Computed values

optB88-vdW run on orthorhombic SnSe [Pnma], under uniaxial strain of +0.5% in the [100] direction (remark: doubtful: the k-points may have missed a band edge, or a crossing of bands) finished: calculated band gap = 0.65 eV [expt.: unstrained SnSe (Pnma): band gap 0.9 eV (approximate)]
PET-OMat-S (machine-learned potential) run on CuAu-ordered Ga0.5Al0.5As [P-4m2], (001) biaxial strain, ε = +1% finished: energy relative to the unstrained cell = 1.517 meV/atom, mean in-plane stress, positive in tension = 1.017 GPa
DFT (PBE) run on HgCd2STe2 [P3m1] finished: volume = 32.9 Å³ per atom
DFT-LDA run on Ta2NbSi6 [C222] finished: density of states within about 0.2 eV of the Fermi level = 0.363 states/eV per atom
AM05 run on Ba2OI2 [Cmmm], under uniaxial strain of -2% in the [010] direction finished: calculated smallest direct gap = 2.614 eV
DFT-LDA run on Ti3Ni2Al4 [C222], with the lattice vectors of W3Ni2Al4 finished: density of states within about 0.2 eV of the Fermi level = 0.958 states/eV per atom
RPBE run on InScAlN3 [P2_1] finished: mean electron effective mass = 0.46 electron masses
DFT-LDA run on cubic perovskite BaMoO3 finished: Poisson's ratio (Hill average) = 0.276, longitudinal speed of sound in a polycrystal = 7.090 km/s, transverse speed of sound in a polycrystal = 3.942 km/s, elastic Debye temperature = 560.1 K
DFT (PBEsol) run on Mg3Li2Au [P-3m1], (10-10) biaxial strain, ε = -0.75% finished: lattice constant c = 5.691 Å, density = 4.447 g/cm³, mean distance to the nearest neighbour = 2.760 Å, shortest distance from Li to its first shell of neighbours = 2.721 Å, longest distance from Li to its first shell of neighbours = 3.426 Å, strain normal to the (10-10) plane = 0.393 %
DFT (PBEsol) run on MgPd [Pm-3m], with the lattice vectors of MgAu finished: mean distance to the nearest neighbour = 2.820 Å, mean distance from the Pd site to its 8 nearest neighbours = 2.820 Å
r2SCAN+D3(BJ) run on W2TiMoSe8 [Pmm2], 1 GPa finished: volume = 20.4 Å³ per atom
PBE+U run on Eu10RuAu3 [P6_3/mmc] finished: lattice constant a = 10.35 Å, lattice constant c = 10.02 Å
DFT (PBEsol) run on MgZn5O6 [R3], (10-10) biaxial strain, ε = +3% finished: hole mass (harmonic mean over directions) = 0.527 m_e, energy relative to the unstrained cell = 12.43 meV/atom, mean in-plane stress, positive in tension = 5.905 GPa
DFT (PBEsol) run on Sb4O5S5 [P-1] finished: volume = 21.9 Å³ per atom
optB88-vdW run on WSn2Se6 [C2/m] finished: calculated band gap = 0.00 eV
MACE-MPA-0 (machine-learned potential) run on Zr2TiMoSi8 [P2] finished: lowest optical phonon at the zone centre (negative if imaginary) = 118.7 cm⁻¹
DFT (PBE) run on willemite-II Si3N4 finished: lowest optical phonon at the zone centre (negative if imaginary) = 277.0 cm⁻¹, mean electronic relative permittivity = 4.692 [expt.: Si3N4 (amorphous): electronic permittivity 3.8]
PET-MAD-S 1.6 (machine-learned potential) run on HfZrSi2 [P21/c], +3% uniaxial strain along [001], other dimensions held finished: energy relative to the unstrained cell = 11.60 meV/atom, uniaxial stress, positive in tension = 6.978 GPa
PET-OMat-S (machine-learned potential) run on W3Mo5N8 [Cm] finished: volume = 10.2 Å³ per atom
DFT-LDA run on Li2VCrO4 [C2/m] finished: largest spin moment on one atom = 2.128 μB
PET-OMat-S (machine-learned potential) run on NbMo [R-3m] finished: energy relative to the Cmm2 structure = 316.7 meV/atom
GW (G₀W₀@LDA) run on CsCl [Pm-3m], under biaxial strain of -4.5% in the (110) plane, other dimensions fixed finished: calculated band gap = 7.38 eV [expt.: unstrained CsCl (Pm-3m): band gap 8.1 eV]
DFT (PBEsol) run on MgSiAs2O8 [Amm2], under uniaxial strain of -1% in the [010] direction finished: mean electron effective mass = 0.40 electron masses
MACE-MPA-0 (machine-learned potential) run on ordered NiS0.5Se0.5 [P4mm] (remark: doubtful: it includes the strain energy of another functional's geometry) finished: formation energy = -0.25 eV per atom
DFT-LDA run on Ni7AuIn4 [P2/m], under +4.5% shear between [100] and [010] finished: density of states within about 0.4 eV of the Fermi level = 0.702 states/eV per atom
PET-MAD-S 1.6 (machine-learned potential) run on Mg5Se2Te3 [R-3m] finished: bulk modulus = 53 GPa
PET-OMAD-S (machine-learned potential) run on In5Ga2SbAs6 [R3m] finished: bulk modulus = 52 GPa
PET-OMat-S (machine-learned potential) run on wurtzite HgSe [P6_3mc] finished: volume = 30.9 Å³ per atom [expt.: HgSe (F-43m): volume 28.07 Å³/atom (diffraction)]
PET-OMat-S (machine-learned potential) run on half-Heusler DyPtBi, (001) biaxial strain, ε = +0.5% finished: energy relative to the unstrained cell = 0.555 meV/atom, mean in-plane stress, positive in tension = 0.703 GPa
DFT-LDA run on MnFeNiO4 [Imma] finished: net magnetic moment = 0.14 μB per atom
DFT (PBE) run on R8 Sn finished: density of states within about 0.2 eV of the Fermi level = 0.204 states/eV per atom
PET-OMAD-S+D3(BJ) (machine-learned potential) run on Mo2SSe2Te [P3m1], 6 GPa finished: lowest optical phonon at the zone centre (negative if imaginary) = 47.69 cm⁻¹